SrNaCO3F (No. 187) / DFT (r2SCAN) / CBM effective mass 0.66 m₀
L12 MnNi3 (No. 221) / DFT-LDA / average volume per atom 10.3 A^3/atom [experimental value: volume = 11.60 Å³/atom (diffraction)]
MgCd2HgSSe3 (Pm) / DFT-LDA / heat of formation -0.67 eV atom⁻¹
LiLuCaS3 (No. 12) / DFT (r2SCAN) / heat of formation -2.20 eV atom⁻¹